Calculated properties

Crystal  Space group  Case  experiment  Functional  Remark  Result
LaRu2P2  I4/mmm  -  -  HSE  -  DOS within ~0.2 eV of EF 0.371 states/eV per atom
ordered Mg0.2Cd0.8O  I4/m, tetragonal  under biaxial strain of -2% in the (100) plane  -  r²SCAN  -  ⟨σ∥⟩ (tension positive) -4.906 GPa
CrMo3Ru2  R-3m, rhombohedral  -  -  AM05  -  cell volume per atom 14.3 Å³ per atom
Sc6InAgZn4  I4/mmm, tetragonal  -  -  GGA-PBEsol  -  lowest zone-centre optic mode frequency (negative when imaginary) 52.22 1/cm
W2MnCr3  Amm2  -  -  r²SCAN  without LO-TO splitting  top zone-centre optical mode 321 1/cm
LaY2Cd  P4/mmm, tetragonal  -  -  PET-MAD-S 1.6 (machine-learned potential)  -  C44 32.07 GPa; ν (Hill average) 0.290; polycrystalline longitudinal sound velocity 3.470 km s⁻¹; S-wave velocity of the polycrystalline material 1.887 km s⁻¹; Debye temperature derived from elastic moduli 199.8 K
Ga4AlNAs4  R3m, rhombohedral  -  -  DFT-LDA  -  ΔHf -0.30 eV/atom
MgHfPt2  Fm-3m, cubic  -  -  r²SCAN  -  ΔHf -1.08 eV/atom
CaAgSb  P63mc  -  -  DFT-LDA  doubtful: the gap is so narrow that the bands may be crossed or inverted  computed Eg^dir 0.382 eV
HfTa2Nb2  C2/m, monoclinic  -  -  PET-OMAD-S (machine-learned potential)  -  G_VRH 27.25 GPa; VRH Young's modulus 76.89 GPa; ν (Hill average) 0.411; polycrystalline longitudinal sound velocity 3.690 km s⁻¹; S-wave velocity of the polycrystalline material 1.436 km s⁻¹; Debye temperature derived from elastic moduli 184.1 K
ordered SrSb2.5As0.5  Cm, monoclinic  -  -  GGA-PBEsol  -  S-wave velocity of the polycrystalline material 1.675 km s⁻¹; Debye temperature derived from elastic moduli 177.2 K
FePdCu2  P4mm  +1% uniaxial strain along [100]  -  MACE-MPA-0 (machine-learned potential)  -  E_strained − E_unstrained 0.576 meV per atom; σ (uniaxial, tension positive) 1.396 GPa
PdSe2  P2_1/c, monoclinic  under biaxial strain of -2% in the (001) plane  unstrained PdSe2 (orthorhombic puckered pentagonal layered, Pbca): highest zone-centre phonon 271.5 cm⁻¹ (300 K, Raman)  DFT-LDA  without LO-TO splitting  top zone-centre optical mode 251 1/cm
CePdSb  P63/mmc  -  -  GGA-PBEsol  -  DOS within ~0.2 eV of EF 2.888 states/eV per atom; spin polarisation of the electronic states near the Fermi level 91.16 %; G_VRH 32.76 GPa; VRH Young's modulus 87.11 GPa; C11 163.9 GPa; C12 104.8 GPa
N2S3O2  C2/c  at 6 GPa  -  rVV10  without LO-TO splitting  top zone-centre optical mode 1120 1/cm
In4Al3P6As  Cm, monoclinic  -  -  r²SCAN  without LO-TO splitting  top zone-centre optical mode 436 1/cm
Ba2CaAl  P4mm  -  -  HSE  -  Debye temperature derived from elastic moduli 153.2 K
MgAlInSe4  Imma, orthorhombic  -  -  PET-OMAD-S (machine-learned potential)  -  G_VRH 20.51 GPa; VRH Young's modulus 55.22 GPa; highest zone-center phonon frequency of the computed cell 319.1 1/cm; mixing enthalpy with respect to Fd-3m MgAl2Se4 and Fd-3m MgIn2Se4 9.626 meV per atom; ν (Hill average) 0.346; polycrystalline longitudinal sound velocity 4.264 km s⁻¹
Nb3Ta2Mo2  R-3m, rhombohedral  keeping the Nb3W2Mo2 lattice  -  WC  -  DOS within ~0.2 eV of EF 0.887 states/eV per atom
YRuIr  Imma, orthorhombic  under biaxial strain of +3% in the (001) plane  -  OFR2  -  DOS within ~0.2 eV of EF 1.027 states/eV per atom
Cu2GaAlO4  P-3m1, trigonal  -  -  PBEsol+U+D3  -  average electron effective mass 0.49 m₀
FrLaS2  P6_3/mmc, hexagonal  -  -  r²SCAN  -  crystallographic density Dx 5.251 g/cm³; avg. NN distance rNN 3.101 angstrom; lattice parameter a 4.348 angstrom; c-axis lattice parameter 16.46 angstrom; average distance from the La site to its 6 nearest neighbors 2.930 angstrom
TiVAs  P4/nmm, tetragonal  -  -  r²SCAN  -  ΔHf -0.51 eV/atom
CoPS  Pmn2_1, orthorhombic  -  -  GGA-PBEsol  -  lowest zone-centre optic mode frequency (negative when imaginary) 197.7 1/cm